DFT results

We ran PBEsol+DMFT at 600 K with a fixed double counting, paramagnetic on tetragonal Co4MgBaP4 in P4/mmm (double counting: fixed, bands: pbesol, kelvin: 600) and found that its charge gap of the paramagnetic DMFT solution is 0.0 eV, its DMFT mass renormalization is 1.38, its Sommerfeld constant per formula unit calculated within DMFT is 28.6 mJ/(mol K²), its largest long-time local moment (z component, paramagnetic DMFT) is 0.23 Bohr magnetons and its highest DMFT-calculated instantaneous local moment along the quantization axis is 1.37 Bohr magnetons. When BiO2 in C2/c is calculated with r²SCAN+rVV10, the atomic volume is 14.0 Å³/atom. Experiment gives it a volume of 13.98 Å³/atom (diffraction).